Computed values

HfZrSe3Te (P3m1, No. 156)
functional: MVS
calculated VBM–CBM gap: 0.00 eV

MgZnIn4O8 (F-43m, No. 216), -0.75% uniaxial deformation along [111]
functional: PBEsol
softest optical mode frequency at q = 0 (negative if unstable): 77.78 1/cm
directionally averaged lattice thermal conductivity κL at 300 K: 16.84 W/m·K
phonon thermal conductivity perpendicular to the c-axis at 300 K: 16.89 W/m·K
κL along the c axis at 300 K: 16.72 W/m·K
average κL at 300 K (isotopically pure): 16.93 W/m·K

LuCu4In (F-43m, No. 216)
functional: HSE06
volume per atom: 15.5 Å3/atom

LaAlSi (P-6m2, No. 187)
functional: r²SCAN
electronic density of states near the Fermi level (within about 0.2 eV): 0.232 states/eV per atom

Al2Ni3In (R-3m)
functional: r²SCAN
ρλ along the c-axis: 8.108 10⁻¹⁶ Ω m²

Hf2Ti2Ru (R-3m, No. 166)
functional: WC
volume per atom: 17.6 Å3/atom

LiCuAl2Se4 (I-4)
functional: vdW-DF2
softest optical mode frequency at q = 0 (negative if unstable): 64.75 1/cm

ZrSe2I2 (C2/m, No. 12), under biaxial strain of +2% in the (001) plane
functional: HSE06+D3(BJ)
calculated VBM–CBM gap: 1.76 eV

VB3 (R-3m, No. 166)
functional: TM
heat of formation: -0.41 eV atom⁻¹

RaMgSbH (P3m1)
functional: r²SCAN
heat of formation: -0.85 eV atom⁻¹

HgZn2Te3 (Imm2)
functional: HSE06
unit-cell parameter a: 4.434 Å
unit cell dimension b: 13.31 Å
lattice parameter c: 6.294 Å
mass density: 6.386 g cm⁻³
nearest-neighbor distance averaged over all atoms: 2.688 Å

Li2TiI6 (R-3, No. 148), in the unit cell of Li2HfI6
functional: r2SCAN+D3(BJ)
softest optical mode frequency at q = 0 (negative if unstable): 46.26 1/cm

CaZn2In (Fm-3m, No. 225)
functional: r²SCAN
volume per atom: 20.3 Å3/atom

HfWGa (Imma, No. 74)
functional: PBEsol
ρ(300 K): 28.5 μΩ cm

Cd2Si2AsP3 (C2, No. 5)
functional: PBEsol
hole eff. mass (directional harmonic avg.): 0.223 m₀
G_Hill: 38.19 GPa
Young's modulus E in the Hill approximation: 98.58 GPa
Poisson's ratio (Hill): 0.291
polycrystalline P-wave velocity: 5.473 km/s

In3AlBi4 (R3m, No. 160)
functional: r2SCAN+SOC
electronic density of states near the Fermi level (within about 0.2 eV): 0.079 states/eV per atom

HfTiAg4Al2 (P-6m2, No. 187), in the unit cell of HfTiPd4Al2
functional: BEEF-vdW
electronic density of states near the Fermi level (within about 0.2 eV): 0.551 states/eV per atom

CaMgAu2In2 (P-3m1, No. 164)
functional: r²SCAN
volume per atom: 22.4 Å3/atom

Au2Pt (Immm, No. 71), in the unit cell of Rh2Pt
functional: r²SCAN
electronic density of states near the Fermi level (within about 0.2 eV): 0.317 states/eV per atom
average Fermi velocity: 9.758 10⁵ m/s
direction-averaged Drude plasma frequency: 7.891 eV
(ρλ)_avg over directions: 8.509 10⁻¹⁶ Ω m²

Mg3Hg3Se2S4 (Cm, No. 8)
functional: HSE06
remark: without LO-TO splitting
highest-frequency Γ mode without LO–TO splitting: 346 1/cm

K3ScNb2O8 (P-3m1, No. 164), in the unit cell of K3LuNb2O8
functional: r²SCAN
nearest-neighbor distance averaged over all atoms: 2.050 Å
⟨dNN⟩ (Sc site, 6-fold coordination): 2.140 Å

Ba4Zr3O10 (I4/mmm, No. 139)
functional: rigid-ion Morse (force field)
elastic stiffness coefficient c44: 45.71 GPa
Poisson's ratio (Hill): 0.278
polycrystalline P-wave velocity: 6.273 km/s
vt (polycrystal): 3.477 km/s
Debye temperature from elastic constants: 460.4 K

Al3Tl2P3S3 (Pm, No. 6)
functional: HSE06
heat of formation: -0.52 eV atom⁻¹

SrSc2Se4 (Fd-3m, No. 227)
functional: r²SCAN
volume per atom: 28.9 Å3/atom

YPdSi2 (R-3m, No. 166)
functional: PBEsol
ρ(300 K): 21.3 μΩ cm

tetragonal SrTiO3 (I4/mcm), +1% uniaxial strain along [100]
functional: PBEsol
volume per atom: 11.8 Å3/atom
experimental value: unstrained SrTiO3 (I4/mcm): volume 11.84 Å³/atom (diffraction)

silicon ditelluride (SiTe2) (I-42d, No. 122), -0.8% uniaxial deformation along [001]
functional: PBEsol
E_strained − E_unstrained: 0.046 meV/atom
axial stress under uniaxial loading (tensile positive): -0.057 GPa

TaIr7 (Fm-3m, No. 225)
functional: SevenNet-0 (machine-learned potential)
bulk modulus: 324 GPa

WRu3Al2 (P4/mmm, No. 123), under biaxial strain of +1% in the (100) plane
functional: r²SCAN
remark: without LO-TO splitting
highest-frequency Γ mode without LO–TO splitting: 351 1/cm

Sr2IrNi (R3m, No. 160)
functional: LDA
electronic density of states near the Fermi level (within about 0.2 eV): 1.313 states/eV per atom
average Fermi velocity: 2.066 10⁵ m/s

Sc3W2Se (Immm, No. 71)
functional: HSE06
remark: without LO-TO splitting
highest-frequency Γ mode without LO–TO splitting: 370 1/cm

Rb2TiCl4Br2 (I4/mmm, No. 139), under biaxial strain of +2.4% in the (001) plane
functional: SCAN0
calculated VBM–CBM gap: 4.01 eV